Computed values

formula; space group; system; observed; functional; result
Cu₂CoB₂O₆; No. 14; -; -; r²SCAN+U; net magnetic moment μ 0.00 μ_B/atom
Nd₄CS₂; No. 65; -; -; r²SCAN, with independent particles; "optical constant k of the film at 365 nm 1.42; refractive index n of the film at 365 nm 2.10"
MnPt₃O₆; No. 65; -; -; r²SCAN+U; "density ρ 10.69 g/cm^3; signed distance to the hull of all other phases (positive above) -25 meV/atom"
DyNiAl; No. 189; -; -; r²SCAN, harmonic; RMS displacement of Ni along one axis at 298 K (r2SCAN) 0.093 Å
Cd₂ZnS₃; No. 44; -; -; AMSET without the carriers' screening of phonons (r²SCAN's bands fitted to HSE06's, with spin-orbit coupling); "electron mobility at 600 K (AMSET) 79 cm2/V·s; AMSET-calculated power factor (PF) at 600 K, maximised over electron concentration 3.5 μW/(cm K²); S (AMSET, ne = 10¹⁹ cm⁻³, T = 600 K) -183 μV K⁻¹; peak dimensionless figure of merit for electron carriers at 600 K with an assumed phonon thermal conductivity κph 0.18; electron drift mobility along the second-best axis at T = 600 K from AMSET 78 cm2/V·s; inverse electron lifetime due to polar phonons in the impurity-free crystal at 600 K 106.4 per ps"
PrAu2In4; Pnma; -; -; DFT-r2SCAN; E_form -0.54 eV atom⁻¹
BaInAs; Pnma; (011) surface; -; r²SCAN+rVV10; γ_surf 0.70 J/m²
rock-salt ScS; -; -; -; anisotropic Eliashberg theory in r²SCAN; superconducting transition temperature from anisotropic Eliashberg theory in r2SCAN, including any correction for spin-orbit coupling 9.2 K
RbInTe₂; No. 140; -; -; DFT-HSE06; HSE06 BTE lattice thermal conductivity κL in the best-conducting direction at 300 K 1.87 W m-1 K-1
distorted infinite-layer CaFeO₂; -; -; -; r²SCAN+U; B0 113 GPa
Ni₂SiO₄ spinel; -; -; highest zone-centre phonon = 849 cm⁻¹ (spinel, Raman); DFT-HSE06; "maximum phonon frequency ω_max at Γ (HSE06, no NAC) 845 1/cm; maximum IR mode intensity calculated with HSE06 3152 km/mol per formula unit; volume-normalised total infrared band strength at the HSE06 level 75.70 km/mol per Å³; fraction of the total IR intensity in the strongest line (HSE06) 64 %; position of the strongest IR peak (HSE06) 806 1/cm"
V₂AlN; No. 194; -; -; DFT-r2SCAN; volume 11.7 Å³ per atom